First-principles data

[revPBE] 2H-SiC (P63mc), +3.38% shear strain between [0001] and [1-100] (remark: without LO-TO splitting): top zone-centre optical mode = 809 1/cm; vs experimental value: unstrained SiC (3-layer polytype, F-43m): highest zone-centre phonon 795 cm⁻¹ (Raman)
[SevenNet-0 (machine-learned potential)] NbSi₇C₈ (P3m1, #156): lowest optical phonon frequency at Γ (imaginary shown as negative) = 68.40 1/cm
[GGA-PBE] Ta₄GeC₃ (P4̄3m, #215): DOS within ~0.2 eV of E_F = 0.364 states/eV per atom
[GGA-PBE] AlInSc₃N₅ (R3m, #160), uniaxial strain ε = +1% along [11̄00]: mean transverse strain ε_trans = -0.233 %
[GGA-PBEsol] TaOTe (Pmn2₁, #31): heat of formation = -1.25 eV atom⁻¹
[HSE] Nb2S3Te, sheet: computed bandgap = 0.00 eV
[PET-OMat-S (machine-learned potential)] Au₇Ni (Fm3̄m, #225): mean atomic volume = 17.1 Å3/atom
[GGA-PBEsol] GaSc₂YN₄ (I4̄m2, #119): computed lowest direct band-gap energy E_dir = 0.533 eV
[MACE-MPA-0 (machine-learned potential)] Co₇Mo₃Nb₃ (R3m, #160): bulk modulus = 212 GPa
[PET-OMat-S (machine-learned potential)] Ni₂Ir₃Ag (P3m1, #156): G_Hill = 86.44 GPa, aggregate Young's modulus Y (VRH) = 229.8 GPa, elastic tensor component C11 = 409.8 GPa, elastic tensor component C12 = 172.5 GPa, elastic tensor component C13 = 133.5 GPa, elastic tensor component C33 = 339.5 GPa
[GGA-PBE] CuPt-ordered InGaSb2 (R3m), +2.4% uniaxial strain along [0001]: mean atomic volume = 33.8 Å3/atom
[rev-vdW-DF2] lead(II) oxide (PbO) (Pmn2₁, #31), lattice parameters set to SnO values: m_e* = 0.28 mₑ
[r²SCAN] Ag2BiO3 (Pc): a = 6.043 Å, b = 6.299 Å, length of lattice vector c = 11.34 Å, theoretical density = 8.598 g/cm^3, nearest-neighbor distance averaged over all atoms = 2.149 Å, ∠(a, c) of the conventional cell = 122.2 deg; vs experimental value: a = 5.955, b = 6.31 Å (diffraction, on the paper's own axes)
[GGA-PBEsol] Pt2GeSi (Pmc21), +1% biaxial strain in the (001) plane: d_max from Si to its first coordination shell = 2.959 Å, out-of-plane strain ε_⊥ for the (001) orientation = -0.961 %
[PET-OMat-S (machine-learned potential)] InCu₃NiCo₃ (P6̄m2, #187): G_Hill = 50.28 GPa, aggregate Young's modulus Y (VRH) = 135.3 GPa, elastic tensor component C11 = 218.5 GPa, elastic tensor component C12 = 126.2 GPa, elastic tensor component C13 = 93.21 GPa, elastic tensor component C33 = 249.1 GPa
[HSE] titanium orthosilicate (TiSiO₄) (F4̄3m, #216), [110], [001] shear strain component = +2.4% (remark: doubtful: it includes the strain energy of another functional's geometry): E_strain = 1.489 meV atom⁻¹
[GGA-PBEsol] rock-salt titanium carbide (Fm3̄m, #225): mean atomic volume = 9.9 Å3/atom; vs experimental value: volume 10.13 Å³/atom (diffraction)
[GGA-PBEsol] Al4GaP7N12 (P3m1): mean atomic volume = 10.8 Å3/atom
[Stillinger-Weber (force field)] Zn₂SeTe (P3m1, #156): G_Hill = 32.72 GPa, aggregate Young's modulus Y (VRH) = 86.14 GPa, elastic tensor component C11 = 132.3 GPa, elastic tensor component C12 = 63.29 GPa, elastic tensor component C13 = 49.15 GPa, elastic tensor component C33 = 118.8 GPa
[r²SCAN] SnAuCu₂ (F4̄3m, #216): computed bandgap = 0.00 eV
[GGA-PBE] rutile MgF2 (P42/mnm), +1.5% biaxial strain in the (001) plane: a = 4.754 Å, length of lattice vector c = 3.058 Å, theoretical density = 2.994 g/cm^3, nearest-neighbor distance averaged over all atoms = 2.020 Å, shortest center-to-vertex distance in the F coordination polyhedron = 2.020 Å, d_max from F to its first coordination shell = 2.042 Å; vs experimental value: unstrained MgF2 (P42/mnm): density 3.18 g/cm³ (Irtran 1); unstrained MgF2 (tetragonal, P42/mnm): a = 4.621 Å
[GGA-PBE] Zn₃Mg₂O₅ (R3m, #160), uniaxial strain ε = -1% along [0001]: a = 3.277 Å, length of lattice vector c = 39.40 Å, theoretical density = 4.415 g/cm^3, nearest-neighbor distance averaged over all atoms = 1.988 Å, shortest center-to-vertex distance in the Mg coordination polyhedron = 1.984 Å, d_max from Mg to its first coordination shell = 1.987 Å
[AM05] Nb3VWC5 (R3m): DOS within ~0.2 eV of E_F = 0.456 states/eV per atom
[PBE+D3(BJ)] wurtzite indium phosphide: G_Hill = 30.92 GPa, aggregate Young's modulus Y (VRH) = 79.96 GPa, elastic tensor component C11 = 109.1 GPa, elastic tensor component C12 = 47.52 GPa, elastic tensor component C13 = 34.74 GPa; vs experimental value: InP (F-43m): shear modulus 33 GPa; InP (zincblende, F-43m): Young's modulus 92 GPa (single crystal, 300 K, any direction within (111) plane, derived from measured elastic constants, ultrasound velocity)
[r²SCAN] NbTiHf₂N₄ (Cmmm, #65): theoretical density = 10.59 g/cm^3, nearest-neighbor distance averaged over all atoms = 2.186 Å
[PBE+U] GdRh4In2Ge4 (I-42m): mean atomic volume = 19.1 Å3/atom
[SCAN] wurtzite SiGe (P6₃mc, #186), biaxial ε_∥ = +4.5%, (0001) plane: E_strain = 51.38 meV atom⁻¹, mean in-plane stress (negative in compression) = 8.280 GPa
[r²SCAN] thallium(I) oxide (Tl₂O), nanosheet, in-plane ε_xx = ε_yy = +3%: E_strain = 8.108 meV atom⁻¹, mean in-plane 2D stress (positive = tensile) = 1.264 N/m
[GGA-PBE] Ni₆FeMn (P4/mmm, #123), biaxial ε_∥ = +1%, (100) plane (remark: doubtful): out-of-plane strain ε_⊥ for the (100) orientation = -1.126 %
[MACE-MPA-0 (machine-learned potential)] Zn₃Ni₁₀Si₃ (Amm2, #38): G_Hill = 63.12 GPa, aggregate Young's modulus Y (VRH) = 168.1 GPa
[r²SCAN] Al₅Ni (C2/m, #12), biaxial ε_∥ = +1.5%, (001) plane (remark: doubtful): E_strain = 4.077 meV atom⁻¹
[GGA-PBE] Sn₄Ir₃Pt (R3, #146) (remark: doubtful: it includes the strain energy of another functional's geometry): heat of formation = -0.10 eV atom⁻¹